Within HSE06, orthorhombic TlPO$_4$ [#63] is found to have a theoretical electronic band gap of 2.54 eV.
Within HSE06, K2Ac2RhO7 [R-3c] is found to have a theoretical electronic band gap of 1.22 eV.
trigonal Eu$_2$MgH$_6$ [#164] was studied in HSE06, where its theoretical electronic band gap equals 1.73 eV.
orthorhombic Zr$_2$Zn$_3$Ga$_3$ [#47] was studied in r2SCAN, where its theoretical electronic band gap equals 0.00 eV.
Within r2SCAN, tetragonal Na$_4$MoO$_5$ [#79] is found to have a theoretical electronic band gap of 3.30 eV.
Within GW (G0W0@r2SCAN), rhombohedral MgCdSeS [#160] is found to have a theoretical electronic band gap of 2.88 eV.
Within r2SCAN, Cu2Al3 [R-3m] is found to have a theoretical electronic band gap of 0.00 eV.
monoclinic Tl$_2$Ba$_4$O$_6$(CO$_3$) [#8] was studied in HSE06, where its theoretical electronic band gap equals 2.72 eV.
Within r2SCAN+rVV10, Ag5SbTe4 [C2/m] is found to have a theoretical electronic band gap of 0.00 eV.
Within r2SCAN+rVV10, PdS2O6F2 [P-3] is found to have a theoretical electronic band gap of 1.93 eV.
hexagonal BaCaSn [#186] was studied in HSE06, where its theoretical electronic band gap equals 0.19 eV.
trigonal AcGa(PO$_4$)$_2$ [#147] was studied in HSE06, where its theoretical electronic band gap equals 7.18 eV.
monoclinic CdSiO$_3$ [#15] was studied in HSE06, where its theoretical electronic band gap equals 4.45 eV. In experiments on CdSiO3 (P21/c), the band gap is 5.1 eV (powder, 10 K, synchrotron UV-VUV luminescence excitation edge).
tetragonal Np(BH$_4$)$_4$ [#137] was studied in r2SCAN+rVV10, where its theoretical electronic band gap equals 1.60 eV.
Within HSE06, monoclinic KCo(SeO$_4$)$_2$ [#12] is found to have a theoretical electronic band gap of 2.91 eV.
Ca2ScHfBi4 [P2/m] was studied in r2SCAN+rVV10, where its theoretical electronic band gap equals 0.00 eV.
monoclinic YBi$_3$Se$_6$ [#11] was studied in HSE06, where its theoretical electronic band gap equals 1.40 eV.
Within r2SCAN, tetragonal UNiC$_2$ [#129] is found to have a theoretical electronic band gap of 0.00 eV.
Within HSE06, monoclinic NaAmTiO$_4$ [#11] is found to have a theoretical electronic band gap of 1.82 eV.
monoclinic Na$_3$LiPt$_2$O$_6$ [#12] was studied in HSE06, where its theoretical electronic band gap equals 3.54 eV.
Within r2SCAN+rVV10, monoclinic C$_4$H$_{16}$CaCl$_2$N$_8$O$_4$ [#14] is found to have a theoretical electronic band gap of 5.80 eV.
monoclinic BaCeAcN$_3$ [#11] was studied in HSE06, where its theoretical electronic band gap equals 1.88 eV.
Within HSE06, Cu2TiSe3 [P21/m] is found to have a theoretical electronic band gap of 0.90 eV.
Within r2SCAN+U, monoclinic K$_3$Zn$_2$FeF$_9$ [#12] is found to have a theoretical electronic band gap of 2.75 eV.
Within r2SCAN, tetragonal YSc$_4$In$_5$ [#123] is found to have a theoretical electronic band gap of 0.00 eV.
Within r2SCAN, monoclinic Y$_6$In$_3$Al [#11] is found to have a theoretical electronic band gap of 0.00 eV.
rhombohedral SnGeSe$_2$ [#160] was studied in HSE06, where its theoretical electronic band gap equals 0.25 eV.
HfPtAl5 [P4/mmm] was studied in r2SCAN, where its theoretical electronic band gap equals 0.00 eV.
Within r2SCAN, orthorhombic Sc$_4$AsS$_3$ [#65] is found to have a theoretical electronic band gap of 0.00 eV.
Within HSE06, orthorhombic UO$_2$(H$_3$PO$_2$)(H$_2$PO$_2$)$_2$ [#19] is found to have a theoretical electronic band gap of 4.48 eV.
hexagonal Ti$_4$CuInC$_2$ [#187] was studied in r2SCAN, where its theoretical electronic band gap equals 0.00 eV.
monoclinic C$_5$H$_3$CuIN$_3$S [#14] was studied in HSE06, where its theoretical electronic band gap equals 2.40 eV.